Compound & Space group & System & experiment & Functional & Remark & Volume [Å^3/atom] \\
\hline
Pb7 S1 Te6 & R-3m, #166 & - & - & PET-OMAD-S (machine-learned potential) & - & 32.2 \\
YCu2As2 & P-3m1 & - & - & LAK & - & 19.3 \\
Bi2 Eu3 & P-3m1, #164 & - & - & PBEsol+U & - & 37.7 \\
D022 TaPd3 & I4/mmm & - & volume 15.01 Å³/atom (diffraction) & WC & - & 15.1 \\
B2 RhIn & - & - & volume 16.32 Å³/atom (diffraction) & r2SCAN+SOC & - & 16.4 \\
Y2VAsO8 & I-4m2 & - & - & PET-OMAD-S (machine-learned potential) & - & 13.2 \\
Zr2TaIn & P4/mmm & - & - & PET-OMat-S (machine-learned potential) & - & 21.5 \\
Ba2 Cu2 S1 Te2 & C2/m, #12 & - & - & r²SCAN & - & 27.8 \\
HfNbCr4 & F-43m & - & - & MACE-MPA-0 (machine-learned potential) & - & 14.6 \\
Lu2PbI2 & R-3m & -0.75% biaxial strain in the (0001) plane & - & rVV10 & - & 34.2 \\
Cs1 Na2 Nb1 O4 & I-42m, #121 & -3% biaxial strain in the (001) plane & - & vdW-DF3-opt2 & - & 17.5 \\
Al1 Cl6 Ru1 & R-3m, #166 & -2% uniaxial strain along [0001] & - & rVV10 & not the ground state & 29.9 \\
Co1 Cu1 In1 Ti1 & F-43m, #216 & - & - & AM05 & - & 14.0 \\
Ga4 N1 P2 Sb1 & P3m1, #156 & +1% uniaxial strain along [1-100] & - & HSE06 & - & 20.0 \\
Cd1 Mg3 Se1 Te3 & R3m, #160 & at 2 GPa & - & GGA-PBEsol & - & 30.4 \\
Al3 As3 Ga1 Sb1 & R3m, #160 & -3.6% uniaxial strain along [1-100] & - & HSE06 & - & 23.9 \\
Li4 Po1 Te1 & P4/mmm, #123 & - & - & PBEsol+SOC & - & 23.6 \\
Pd2 Te1 & P63/mmc, #194 & - & - & PET-OMat-S (machine-learned potential) & - & 19.9 \\
BaWSe4 & I41/amd & - & - & PET-OMat-S+D3(BJ) (machine-learned potential) & - & 35.3 \\
Bi1 K2 Nb1 O6 & Fm-3m, #225 & - & - & GGA-PBEsol & - & 13.5 \\
Al1 In2 N4 Y1 & Cmmm, #65 & - & - & SevenNet-0 (machine-learned potential) & - & 12.3 \\
CrCu3Te2Se2 & Cmm2 & - & - & MS-B86bl & - & 24.0 \\
Be2CdSe3 & Cc & - & - & GGA-PBEsol & - & 20.0 \\
Pb2Zn2Se3Te & Cm & - & - & HSEsol & - & 28.0 \\